MoWO4Cl4 in Pm by r2SCAN+rVV10 → volume 24 Å³ per atom
Ca2Au2PSb in P3m1, under 1 GPa pressure by SevenNet-l3i5 (machine-learned potential) → volume 23 Å³ per atom
CaMgAg2Zn intermetallic in F222 by hybrid DFT (HSE06) → volume 22 Å³ per atom
In2GaPAs2 in Cm by r2SCAN+D3(BJ) → volume 25 Å³ per atom
yttrium nickel phosphide (YNiP) in P6_3/mmc by DFT (r2SCAN) → volume 17 Å³ per atom
Ca2HfZrSbP3 in Pm by DFT (r2SCAN) → volume 23 Å³ per atom
lanthanum platinum gallium nitride (LaPtGaN) in P4/nmm by hybrid DFT (HSE06) → volume 18 Å³ per atom
magnesium yttrium gallium silicide (Mg2Y6Ga3Si) in I4mm, (001) biaxial strain, ε = -0.8% by MACE-MPA-0 (machine-learned potential) → volume 24 Å³ per atom
Ga4AlSb4As in I-4m2 by MS0 → volume 28 Å³ per atom
copper(II) oxide in P3_221 by r2SCAN+D3(BJ) → volume 9 Å³ per atom [lab value: CuO (C2/c): volume = 10.13 Å³/atom (diffraction)]
Sr2TeI2 in P-3m1, (0001) biaxial strain, ε = +2% by rVV10 → volume 43 Å³ per atom
RuNiP in F-43m by DFT (PBEsol) → volume 13 Å³ per atom
Bi2InO4F in C2/m by DFT (r2SCAN) → volume 14 Å³ per atom
calcium barium telluride (Ca2BaTe3) in P-3m1 by DFT (PBEsol) → volume 35 Å³ per atom
Bi4O4TeS in Cmmm by DFT-LDA → volume 18 Å³ per atom
CsMg4PAs2 in P4/mmm, +1% biaxial strain in the (100) plane by DFT (r2SCAN) → volume 27 Å³ per atom